Computed values

LDA run on AlTaO4 (space group Pbcn), +1% biaxial strain in the (001) plane, other dimensions held finished: mean electron mass = 0.87 electron masses
PBE run on NiO (nickel oxide) (space group I4̄m2, no. 119) (remark: not the ground state) finished: net moment = 0.00 μB per atom
rigid-ion Morse (force field) run on ScAlO₃ (scandium aluminate) (space group Cm, no. 8), -0.8% [100] uniaxial strain finished: energy relative to the unstrained cell = 0.320 meV/atom, uniaxial stress, positive in tension = -1.210 GPa
HSE06@PBE run on AgAsClIn (space group P3m1, no. 156), +2% biaxial strain parallel to (0001) finished: calculated band gap = 0.94 eV
SevenNet-0 (machine-learned potential) run on ScInAl2O6 (space group R3), -2% biaxial strain in the (10-10) plane finished: energy relative to the unstrained cell = 7.501 meV/atom, mean in-plane stress, positive in tension = -5.933 GPa
PBEsol run on GaAl₅N₆ (gallium aluminum nitride) (space group Amm2, no. 38) finished: calculated smallest direct gap = 2.780 eV
PET-OMat-S (machine-learned potential) run on KBr (potassium bromide) (space group F4̄3m, no. 216) finished: volume = 51.7 Å³ per atom [experiment: KBr (Fm-3m): volume = 35.94 Å³/atom (diffraction)]
MACE-MPA-0 (machine-learned potential) run on Mg2Pt3Zn (space group R-3m) finished: elastic constant C44 = 36.29 GPa